Simulation summary

DFT (PBEsol) gives the Cr-Ru-Zn compound Cr3Ru4Zn (space group R-3m, no. 166) a mean atomic volume of 12.7 Å³ per atom.

r2SCAN meta-GGA predicts that Ti4AlGa (space group Cmmm) has a R(589 nm) of 57.66 %, a n at 589 nm of 3.363, an extinction coefficient k at 589 nm of 3.569, a n at 193 nm of 1.718 and an extinction coefficient k at 193 nm of 2.412.

r2SCAN meta-GGA predicts that the U-Cu-Sn compound UCuSn (space group P63/mmc, no. 194) (+3% (0001) biaxial strain) has a net spin moment of 1.03 μ_B/atom.

HSE06 hybrid DFT gives strontium orthoplumbate (Sr2PbO4) (space group P21/c, no. 14) (remark: doubtful: two programs disagree under PBEsol) a length of lattice vector a of 6.222 Å, a unit-cell parameter b of 7.572 Å, a c lattice constant of 11.18 Å and an angle between the a and c axes of the conventional cell of 114.2 °.

r2SCAN meta-GGA predicts that the calcium vanadium chromium fluoride Ca2VCrF10 (space group P-1, no. 2) (at 6 GPa) has a calculated energy gap of 1.19 eV.

PET-OMat-S (machine-learned potential) predicts that the W-Co-Pt compound WCoPt6 (space group Fmmm, no. 69) has a lowest zone-centre optic mode frequency (negative when imaginary) of 61.14 cm⁻¹.

r2SCAN meta-GGA gives copper(I) cyanide (CuCN) (space group P6mm, no. 183) (-1.2% (11-20) biaxial strain) a length of lattice vector a of 3.354 Å, a c lattice constant of 4.726 Å, a density of 3.201 g/cm^3, a ⟨dNN⟩ of 1.366 Å, a shortest center-to-vertex distance in the N coordination polyhedron of 1.160 Å and a maximum first-shell bond length around nitrogen of 1.160 Å. In experiments on unstrained CuCN (phase not stated), the density is 2.9 g/cm³ (given as specific gravity).

HSE06 hybrid DFT gives the barium zirconium nitride BaZrN2 (space group P4/nmm, no. 129) a calculated minimum direct energy gap of 2.117 eV and a hole effective mass mh* harmonically averaged over directions of 0.532 m_e. In experiments on it, the smallest direct gap is 1.99 eV (298 K, diffuse reflectance).

r2SCAN meta-GGA predicts that AuAlS2 (space group P42/m) has a hole effective mass mh* harmonically averaged over directions of 0.899 m_e, a VRH shear modulus G of 7.81 GPa, a Hill-averaged Young's modulus of 19.30 GPa, an elastic constant C11 of 16.27 GPa and an elastic constant C12 of 0.73 GPa.

r2SCAN+rVV10 gives the calcium cobalt oxide Ca3CoO (space group Pm-3m, no. 221) a formation enthalpy of -1.06 eV per atom.

r2SCAN meta-GGA predicts that AgCuHgGeS4 (space group I-4, no. 82) (-2% uniaxial strain parallel to [100]) has a calculated minimum direct energy gap of 0.264 eV.

HSE06 hybrid DFT predicts that sodium oxide (Na2O) (space group Fd-3m, no. 227) (+1% (111) biaxial strain) has a length of lattice vector a of 9.954 Å, a density of 0.835 g/cm^3, a ⟨dNN⟩ of 2.154 Å, a shortest center-to-vertex distance in the O coordination polyhedron of 2.151 Å, a maximum first-shell bond length around oxygen of 2.157 Å and a lattice strain Δd/d0 of the (111) planes of -1.161 %. As measured, unstrained Na2O (Fm-3m) has a density of 2.395 g/cm³.

DFT (PBEsol) gives the strontium indium germanide SrIn4Ge3 (space group P4/mmm, no. 123) a formation enthalpy of -0.12 eV per atom.

r2SCAN meta-GGA predicts that rocksaline MgMoN2 (-0.5% uniaxial strain parallel to [11-20]) has a mean atomic volume of 9.6 Å³ per atom. In experiments on unstrained MgMoN2 (P63/mmc), the volume is 9.68 Å³/atom (298 K, diffraction).

r2SCAN meta-GGA predicts that the Au-Cu-Sn compound AuCu5Sn6 (space group P-3m1, no. 164) has a mean atomic volume of 19.4 Å³ per atom.

r2SCAN meta-GGA predicts that NbO2 (space group Pbca) has a density of 5.927 g/cm^3, a ⟨dNN⟩ of 1.966 Å, a length of lattice vector a of 5.281 Å, a unit-cell parameter b of 9.287 Å, a c lattice constant of 5.708 Å and an avg. NN distance at the Nb site (6 neighbors) of 2.059 Å. Experiment gives NbO2 (I41/a) a density of 5.9 g/cm³ (single crystal, 293 K).

HSE06 hybrid DFT gives monoclinic Ba2BiTaO6 (+1.5% uniaxial strain parallel to [001]) a calculated energy gap of 3.44 eV. When Ba2BiTaO6 (R-3) is measured, the band gap is 3.2 eV (film, 40 nm, optical absorption).

r2SCAN meta-GGA gives Co2PtNiSi2 (space group P-4m2) a calculated energy gap of 0.00 eV.

r2SCAN+D3(BJ) gives C4H8N12O6 (space group P21/c, no. 14) an electron band mass of 3.37 m_e.

DFT (PBEsol) predicts that the yttrium scandium indium nitride YScIn2N4 (space group R3m, no. 160) has an electron band mass of 0.38 m_e.

HSE06 hybrid DFT gives the La-Li-In compound LaLiIn5 (space group P4/mmm, no. 123) a calculated energy gap of 0.00 eV.

PET-MAD-S 1.6+D3(BJ) (machine-learned potential) gives C11H6ClO3P (space group P-1, no. 2) (at 1.5 GPa) a lowest zone-centre optic mode frequency (negative when imaginary) of 56.34 cm⁻¹.

OFR2 predicts that the lead tin mercury selenide Pb3SnHgSe5 (space group R3m, no. 160) has a mean atomic volume of 26.9 Å³ per atom.

HSE06 hybrid DFT predicts that Cu2Sb-type manganese aluminum germanide has a calculated energy gap of 0.00 eV. As measured, it has a band gap of 0 eV (metallic, no gap).